Compound, Space group, System, Functional, Remark, Result, expt.
AcAuAsH, P3m1, -, HSE06, -, calculated largest eigenvalue gap in the neighborhood of the Fermi level 0.492 eV; calculated energy gap between occupied and unoccupied states 0.492 eV, -
(101)-oriented La4PdZn surface, P4/mcc, 9.3 Å film, vdW-DF2, -, E_vac − EF 3.26 eV, -
Sn3AsTe2, P-1, "Cl atom occupying a Te lattice site (Cl_Te), 1 in 12", HSE06, doubtful: it includes the strain energy of another functional's geometry, energy of substitution -0.80 eV, -
Hf4SnC2As, P-6m2, "neutral C monovacancy (V_C), 32-atom cell, from the pure elements", MS-B86bl, doubtful: it includes the strain energy of another functional's geometry, defect formation enthalpy ΔHf 3.17 eV, -
rhombohedral perovskite LaCuO3, -, -, PBEsol+SOC, -, "near-Fermi-level density of states (DOS, window half-width ≈ 0.4 eV) 0.271 states/eV per atom", -
(100)-oriented LaCuZnGa2 surface, I-4m2, 4.3 Å film, PBEsol, -, surface formation energy 1.34 J/m², -
MgSc3Ru2, P4/mmm, -, WC, doubtful, "near-Fermi-level density of states (DOS, window half-width ≈ 0.2 eV) 0.640 states/eV per atom", -
ordered CdS0.6Se0.4, Immm, -, PET-MAD-S 1.6 (machine-learned potential), -, V/N 21.3 Å^3/atom, -
ordered Ir2Te0.75S2.25, P1, -, HSE06, -, calculated E_gap 1.09 eV, -
SrCaIn2Al2TeSe7, P1, -, HSE06, -, mass per unit volume 4.489 g cm⁻³; average nearest-neighbor distance 2.558 Å; a 6.624 Å; lattice parameter b 7.796 Å; unit cell dimension c 7.821 Å; average bond length from Te to its 2 closest atoms 2.693 Å, -
(010)-oriented La2OS2 surface, Cmc21, 22.9 Å film, r²SCAN, -, electron affinity χ 2.62 eV, -
Cu3Ga3Se2Te4, Cc, "neutral Te antisite on the Se site (Te_Se) (site 2 of 2), 24-atom cell, from the pure elements", r²SCAN, -, defect formation enthalpy ΔHf 0.42 eV, -
Y5AsSb4, I4/mmm, -, PBEsol, -, V/N 27.7 Å^3/atom, -
Ba2Ga2Al2Se5S3, P1, -, r²SCAN+D3(BJ), doubtful: it includes the strain energy of another functional's geometry, enthalpy of formation -1.47 eV per atom, -
CsNaTiO3, Cmcm, "Br substituting for O (6-fold site), 1 in 24", TASK, -, calculated largest eigenvalue gap in the neighborhood of the Fermi level 3.093 eV; calculated energy gap between occupied and unoccupied states 1.547 eV, -
(100)-oriented Au2Zn2In surface, P4/mbm, 3.9 Å film, rev-vdW-DF2, -, "near-Fermi-level density of states (DOS, window half-width ≈ 0.2 eV) 0.358 states/eV per atom", -
K2CdCl2Br2, I4/mmm, -, PBEsol, -, V/N 30.9 Å^3/atom, -
Sr3Mg2Cu2As4, P-3m1, "In atom occupying a Mg lattice site (In_Mg), 25% In", HSE06, -, calculated energy gap between occupied and unoccupied states 0.000 eV, -
Pt2AuSn4, R-3m, -, r²SCAN, -, V/N 22.1 Å^3/atom, -
Ba2SiSe3S2, Cm, -, MACE-MPA-0 (machine-learned potential), -, Voigt–Reuss–Hill shear modulus 8.91 GPa; Young's modulus E in the Hill approximation 23.73 GPa; highest Gamma-point phonon wavenumber of the calculated cell 482.1 cm^-1; ν_VRH 0.332; longitudinal sound velocity vl (polycrystalline) 2.927 km/s; shear sound speed (polycrystalline) 1.467 km/s, -
orthorhombic perovskite LaGaO3, -, -, SevenNet-l3i5 (machine-learned potential), -, V/N 12.2 Å^3/atom, volume 11.78 Å³/atom (diffraction)
Hf2SnSSe5, P3m1, "Al atom occupying a Sn lattice site (Al_Sn), 1 in 4", SOGGA, doubtful: it includes the strain energy of another functional's geometry, energy of substitution -0.53 eV, -
HfPd2Cu, -, "slab model of the (100) surface, about 8 Å thick ({110} on the underlying tetragonal axes), with Li for the outermost Cu", HSE06, -, calculated E_gap 0.00 eV, -
SrHI, P4/nmm, "isolated sheet, 2 layers", r²SCAN+D3(BJ), -, cleavage energy Ecl 0.26 J/m², -
(110)-oriented MgMnAu2 surface, P4/mmm, 6.8 Å film, HSE06, -, net magnetization 1.17 Bohr magnetons per atom, -
CaMg2Cu4, -, "slab model of the (100) surface, about 8 Å thick (on the ordered crystal's own axes), with Ni for the outermost Cu", r²SCAN, -, calculated E_gap 0.00 eV, -
Ba2SrMgSi2, Pmc21, -, r²SCAN, -, bulk modulus K 32 GPa, -
ScTlGeCl6, -, "slab model of the (11-20) surface, about 10 Å thick (on the ordered crystal's own axes), with F for the outermost Cl", vdW-DF3-opt2, -, ionization potential 6.65 eV, -
Nb2CoSi2, C2/m, -, PBEsol, -, V/N 13.9 Å^3/atom, -
(11-20)-oriented IrRhCoCu surface, P3m1, 7.9 Å film, optB88-vdW, -, net magnetization 0.61 Bohr magnetons per atom, -
(010)-oriented Sr2OTe surface, Cmcm, 14.6 Å film, HISS, -, electron affinity χ 1.28 eV, -
MgZn2O3, Amm2, "Mn atom occupying a Zn lattice site (Mn_Zn) (site 3 of 4), 1 in 8", SOGGA11-X, -, calculated energy gap between occupied and unoccupied states 3.939 eV; total magnetization of the cell 5 μB; max. atomic spin moment ms 4.548 μB, -